DFT results

Calculations on Cd2 S3 Zn1 (Cmc2_1) with SG4 (remark: doubtful: it includes the strain energy of another functional's geometry) yield a formation energy of -0.6 eV per atom.

Experimentally, MgO2 (Pa-3) has an optical gap of 4.41 eV (nanostructure, UV-Vis absorption). Calculations on MgO2 (Immm) with PBEsol yield a calculated smallest direct gap of 2.843 eV.

With TM, we obtain for Pt2AgAu5 (I4/mmm) a density of states within about 0.4 eV of the Fermi level of 0.425 states/eV per atom.

Calculations on Au1 Ta1 (P4/nmm) with r2SCAN yield a density of states within about 0.2 eV of the Fermi level of 0.992 states/eV per atom, a mean Fermi velocity of 3.009 10⁵ m/s, a Drude plasma energy (mean over directions) of 4.600 eV, a Drude plasma energy (in the basal plane) of 5.228 eV, a Drude plasma energy (along c) of 2.970 eV and a resistivity times mean free path, ρλ (mean over directions) of 9.183 10⁻¹⁶ Ω m².

With LDA, we obtain for In3 La1 (I4/mmm) a density of states within about 0.2 eV of the Fermi level of 0.704 states/eV per atom and a mean Fermi velocity of 5.556 10⁵ m/s.

With HSE12s, we obtain for Cu2 Nb1 Zn3 (P4/mmm) a calculated band gap of 0.0 eV.

Calculations on Ba1 H1 N1 Sr1 (R3m) with PBEsol+D3(BJ) yield a formation energy of -0.7 eV per atom.

With DD-RSH-CAM, we obtain for Cs1 Li2 P1 (Pmmn) a calculated band gap of 2.0 eV.

Calculations on F8 Mg1 Sr1 Zn2 (Cmmm) with PBEsol (remark: doubtful) yield a hole mass (harmonic mean over directions) of 5.339 m_e.

With SevenNet-0 (machine-learned potential), we obtain for N2 O1 Si1 Ti1 (I4mm) a formation energy of -1.6 eV per atom.

With HSE06, we obtain for Sc2NbZn (P4/mmm) (remark: doubtful: it includes the strain energy of another functional's geometry) a formation energy of -0.1 eV per atom.

Calculations on Bi1 Ca3 H3 P2 Zn3 (R3) with PBEsol+D3 yield a volume of 17 Å³ per atom.